First-principles data

When a thin film exposing the (10-10) face of titanium(II) sulfide (around 8 Å in thickness) is calculated with DFT (r2SCAN), the density of states within about 0.2 eV of the Fermi level is 0.961 states/eV per atom.
When the (010) surface of HZO (space group Pc) (thickness t = 5.0 Å) is calculated with HSE06@PBE, the computed smallest direct gap is 5.329 eV.
When the (001) surface of bcc iron (space group Im-3m) (thickness t = 4.2 Å) is calculated with DFT (PBE), the density of states within about 0.2 eV of the Fermi level is 1.232 states/eV per atom, the spin polarisation near the Fermi level is -68.94 % and the largest spin moment on one atom is 2.891 μB.
When W4Al4Bi3Sb (space group Imm2) is calculated with PET-OMat-S (machine-learned potential), the shear modulus (Hill average) is 94.62 GPa, the Young's modulus (Hill average) is 228.5 GPa, the highest zone-centre vibration of the computed cell is 307.7 cm⁻¹ and the energy of mixing from WAlBi and WAlSb in the I4mm structure is 6.771 meV/atom.
We ran DFT (LDA) on NiIBr (space group R3m) and found that its largest spin moment on one atom is 1.239 μB.
We ran HSEsol on a sheet of 4H-SnS2 (space group P63mc) (2 layers) and found that its computed smallest direct gap is 2.430 eV. Experiment gives bulk SnS2 (CdI2 type, P-3m1) a smallest direct gap of 2.88 eV (single crystal, forbidden direct transitions, optical absorption).
When Ga2PAs (space group Pmn21) is calculated with DFT (PBEsol), the bulk modulus is 77 GPa.
We ran HSE06@PBE on a B atom occupying a Si lattice site (site 2 of 2) in SnGeSi2O8 (space group P1) (1 out of 4) and found that its computed widest gap near the Fermi level is 3.056 eV, its computed gap between filled and empty levels is 1.510 eV, its net spin moment of the cell is 1 μB and its largest spin moment on one atom is 0.299 μB.
We ran DFT (PBE) on In3P2Sb (space group P3m1) (remark: doubtful: it includes the strain energy of another functional's geometry) and found that its formation energy is -0.16 eV per atom.
We ran AM05 on TiMo3CN3 (space group P3m1) (remark: doubtful: it includes the strain energy of another functional's geometry) and found that its energy of mixing from TiMo3N4 and TiMo3C4 in the P-6m2 structure is 40.14 meV/atom.
When BiSbSe2Te (space group C2/m) is calculated with PBEsol+D3, the computed band gap is 0.22 eV. Measurements on BiSbSe2Te (alloy, R-3m) find a band gap of 0.26 eV (5 K, onset of infrared transmittance).
When neutral interstitial Pb in rock salt lead(II) selenide (32-atom simulation cell) is calculated with DFT (PBEsol) (remark: doubtful), the net spin moment of the cell is 0.441 μB and the largest spin moment on one atom is 0.025 μB.
We ran DFT (PBEsol) on a neutral P-on-B antisite in GaBP2 (space group R3m) (28-atom supercell, elemental reference states) and found that its formation energy is 1.28 eV.
When CdHg2ZnS4 (space group Amm2) is calculated with SevenNet-l3i5 (machine-learned potential), the transverse speed of sound in a polycrystal is 1.647 km/s and the elastic Debye temperature is 188.7 K.
We ran PET-OMat-S (machine-learned potential) on a neutral Sb vacancy defect (next to 1 Al and 3 Ga) in InGa3Al2Sb6 (space group P3m1) (36-atom supercell, elemental reference states) and found that its formation energy is 2.73 eV.
When an ultrathin sheet of HfSeTe is calculated with DFT (LDA), the work function is 5.01 eV.
When the (100) surface of Cd2SeS (space group Pmn21) (thickness t = 8.6 Å) is calculated with revTPSS, the computed band gap is 1.70 eV.
When MgCNi3 (space group Pm-3m) is calculated with DFT (PBE) (remark: doubtful), the density of states within about 0.4 eV of the Fermi level is 0.688 states/eV per atom.
We ran revPBE on the (110) surface of MgZnO2 (space group P4/mmm) (thickness t = 8.5 Å) and found that its surface energy is 0.81 J/m².
When Sn4GeC3 (space group P-43m) is calculated with DFT (PBE), the volume is 19.5 Å³ per atom.
When Sn4TeS3Se4 (space group P3m1) is calculated with r²SCAN+D3(BJ), the hole mass (harmonic mean over directions) is 0.655 m_e.
When a Hg atom occupying an In lattice site in CuPt-ordered InAlP2 (1 out of 7) is calculated with DFT (r2SCAN) (remark: doubtful: it includes the strain energy of another functional's geometry), the substitution energy is 1.87 eV.
We ran hybrid DFT (HSE06) on an ultrathin sheet of scandium(III) chloride (space group R-3) (thickness of 3 layers) and found that its ionization potential is 9.02 eV.
When the (010) surface of NbW (space group Cmmm) (thickness t = 9.1 Å) is calculated with BLYP (remark: doubtful: it includes the strain energy of another functional's geometry), the surface energy is 2.12 J/m².
When Ge substituting for In (4-fold site) in Ca2In2O5 (space group Ima2) (1 in 8) is calculated with DFT (PBE), the substitution energy is 0.15 eV.
We ran RPBE on the (100) surface of Ge5C (space group Imm2) (thickness t = 5.7 Å) (remark: doubtful: it includes the strain energy of another functional's geometry) and found that its surface energy is 0.78 J/m².
When a neutral interstitial H atom in Si7Ge6Sn (space group Cm) (42-atom supercell, elemental reference states) is calculated with DFT (PBE), the formation energy is 1.46 eV.
When the (11-20) surface of FeCoSi4 (space group R-3m) (thickness t = 3.8 Å) is calculated with DFT (PBE) (remark: doubtful), the density of states within about 0.2 eV of the Fermi level is 0.793 states/eV per atom.
When the (110) surface of alpha-cesium chloride (space group Pm-3m) (thickness t = 23.0 Å) is calculated with HSE06@PBE, the electron affinity is 0.74 eV.
When an ultrathin sheet of BiSbS3 (space group P21/m) (thickness of 2 layers) is calculated with PBE+D3(BJ), the ionization potential is 5.85 eV.
We ran HSE06@PBE on the (11-20) surface of YTeCl (space group P63mc) (thickness t = 8.5 Å) and found that its electron affinity is 3.01 eV.
When a Bi atom occupying a Si lattice site in β-silicon nitride (1 out of 12) is calculated with r²SCAN+rVV10, the computed widest gap near the Fermi level is 1.719 eV and the computed gap between filled and empty levels is 0.000 eV. When undoped Si3N4 (amorphous) is measured, the band gap is 5.0 eV (stoichiometric).